## Cu2SnTe3 [Imm2, #44], at a pressure of 6 GPa
DFT-PBEsol results
volume per atom: 26 Å³/atom

## TlAu2Sb [Pm]
rMS-RPBEl results
electronic DOS in a window of about ±0.2 eV centered on the Fermi energy: 0.381 states/eV per atom

## Cs2OsO2Cl4 [C2/m, #12]
SevenNet-l3i5+D3(BJ) (machine-learned potential) results
volume per atom: 27 Å³/atom

## Fe2BiSbO8 [Immm, #71], [100] axis strained uniaxially by +1.6%
SevenNet-0 (machine-learned potential) results
volume per atom: 12 Å³/atom

## HfAuCu [P4/nmm]
TPSS results
electronic DOS in a window of about ±0.2 eV centered on the Fermi energy: 0.475 states/eV per atom

## Pb7S2SeTe4 [R3m]
DFT-PBEsol results
remark: without LO-TO splitting
ω_max(Γ): 203 cm⁻¹

## HfZr3N [Pm-3m, #221]
HISS results
electronic DOS in a window of about ±0.2 eV centered on the Fermi energy: 0.780 states/eV per atom

## Sr4PBiO [I4mm, #107]
SevenNet-l3i5 (machine-learned potential) results
volume per atom: 30 Å³/atom

## GaAl2N3 [Immm, #71], -0.75% (010) biaxial strain
G0W0+BSE results
refractive index at 589 nm including excitonic effects: 2.360
expt.: GaAl2N3 (alloy, P63mc): refractive index 2.176 (film, in the basal plane, prism coupling at 632.8 nm)

## CrGa2O4 [P-3m1, #164]
r2SCAN+rVV10 results
net spin moment: 0.5 μB per atom

## MgZnZr2Bi2 [Imma]
optPBE-vdW results
E_form: -0.3 eV/atom

## Cu3SbS4 [P-43m], -2.4% uniaxial strain along [111]
DFT (LDA) results
electronic DOS in a window of about ±0.2 eV centered on the Fermi energy: 0.276 states/eV per atom

## RuMo2Al [Ama2, #40]
DFT-PBEsol results
E_form: -0.2 eV/atom

## Ru3RhSn8 [P422, #89]
DFT-PBEsol results
frequency of the lowest Γ-point optical mode (negative values denote imaginary frequencies): 41.53 cm⁻¹

## MoNiGa [Imma, #74]
r2SCAN+rVV10 results
volume per atom: 13 Å³/atom

## NbW4Mo [P3m1]
PET-OMat-S (machine-learned potential) results
incompressibility: 268 GPa